Within PBEsol+SOC, tetragonal CsCuC2 (P42/mmc) (+1.5% uniaxial strain along [110], other dimensions held) is found to have a computed bandgap of 1.72 eV.

orthorhombic NbP2 (Immm) was studied in DFT-HSE06, where its computed bandgap equals 0.00 eV.

Within DFT-HSE06, orthorhombic Ba2SiO4 (Pnma) is found to have a computed bandgap of 6.42 eV.

cubic CsRbV2N4 (F-43m) was studied in DFT-HSE06, where its computed bandgap equals 1.31 eV.

Mg2ZnO3 (Cc) was studied in DFT-HSE06, where its computed bandgap equals 4.15 eV.

Within DFT-r2SCAN, trigonal YMn2O6 (P-31m) is found to have a computed bandgap of 0.00 eV.

antifluorite Mg2Si (+2% biaxial strain in the (001) plane, other dimensions held) was studied in DFT-HSE06, where its computed bandgap equals 0.50 eV. Measurements on unstrained Mg2Si (cubic, Fm-3m) find a band gap of 0.77 eV.

tetragonal Pb4F4I3Br (I4mm) was studied in vdW-DF3-opt1, where its computed bandgap equals 1.84 eV.

RbGaH4 (F-43m) (+1% biaxial strain in the (111) plane) was studied in DFT-HSE06, where its computed bandgap equals 5.87 eV.

Within GW (G0W0 from PBE), NiTa (P4/nmm) is found to have a computed bandgap of 0.00 eV.

monoclinic Ti2HgCl4 (C2/m) (at 2 GPa) was studied in HSE06+D3(BJ), where its computed bandgap equals 0.52 eV.

monoclinic CuNbO3 (C2/m) (-1% biaxial strain in the (001) plane) was studied in DFT-PBEsol, where its computed bandgap equals 1.18 eV. In experiments on unstrained CuNbO3 (C2/m), the band gap is 2.0 eV (approximate value).

CuAu-ordered CuAlSe2 was studied in DFT (LDA), where its computed bandgap equals 0.74 eV. Experimentally, CuAlSe2 (I-42d) has a band gap of 2.67 eV (295 K).

Within evGW0@PBEsol, defect chalcopyrite ZnAl2Se4 is found to have a computed bandgap of 3.70 eV. Measurements on it find a band gap of 3.68 eV (single crystal, 10 K, direct, from A exciton series limit, E||c, excitonic reflection spectra).

Sr3As2 (P-3m1) was studied in r2SCAN0 (remark: doubtful: it relaxed to a cell whose proportions differ from the given one's by over 8%), where its computed bandgap equals 2.55 eV.

K3LuNb2O8 (P-3m1) was studied in DD-r2SCANH, where its computed bandgap equals 7.78 eV.